Computed values

According to PBEsol, a F dopant on an O site (F$_{\mathrm{O}}$) in O3-type sodium chromium oxide (on 1 of 14 sublattice sites) (remark: not the ground state) has a lattice constant a of 3.012 Å, a lattice constant c of 15.84 Å, a mean distance from the doped site to its 3 nearest neighbours of 2.237 Å and a change in volume per atom of 1.870 %.
At the PBEsol level, the neutral O vacancy (V$_{\mathrm{O}}$) (next to 1 Co, 1 Ge and 2 Mg) in MgCoGeO$_4$ [Imma] (28-atom simulation cell) shows a net spin moment of the cell of 0.000 μB and a largest spin moment on one atom of 2.325 μB.
At the PBE+D3(BJ) level, Sb2SSeTe [R3m] shows a hole mass (harmonic mean over directions) of 0.206 m_e, a shear modulus (Hill average) of 24.63 GPa, a Young's modulus (Hill average) of 61.05 GPa, an elastic constant C11 of 86.88 GPa and an elastic constant C12 of 27.66 GPa.
According to LDA, ordered Na$_{0.5}$Li$_{2.5}$P [P3m1] has a calculated smallest direct gap of 1.628 eV.
According to PBEsol, ScInAl2N4 [Pm] has a mean distance from In to its 4 nearest neighbours of 2.143 Å and a mean distance from Sc to its 4 nearest neighbours of 2.085 Å.
In experiments on BaFe2As2 (122-type iron arsenide, I4/mmm), the work function is 1.8 eV ((001) face, photoemission spectroscopy). According to PW91, the (101) surface of tetragonal BaFe2As2 [I4/mmm] (11.4 Å film) (remark: doubtful) has a work function of 4.14 eV.
According to PBE, Ni$_6$SiSe$_2$ [I4mm] has a density of states within about 0.2 eV of the Fermi level of 0.577 states/eV per atom.
At the WC level, a 2D slab of CdMnBr$_2$Cl$_2$ (remark: doubtful) shows a mean electron mass of 1.06 m_e.
According to PBEsol, the NbMo$_2$ (1 0 0) surface [Fmmm] (4.8 Å thick layer) has a work function of 3.98 eV.
According to LDA, a 2D slab of MoSeTe [P3m1] (2L) has an electron affinity of 3.83 eV.
At the SCAN level, the (010) surface of CrF2 [P21/c] (11.6 Å film) (remark: doubtful: it includes the strain energy of another functional's geometry) shows a surface energy of 1.12 J/m2.
According to LDA, Al$_2$B$_2$Sb$_3$P [Fmm2] (remark: doubtful: it includes the strain energy of another functional's geometry) has an energy of mixing from AlBSb2 and AlBP2 in the P-4m2 structure of 30.11 meV/atom.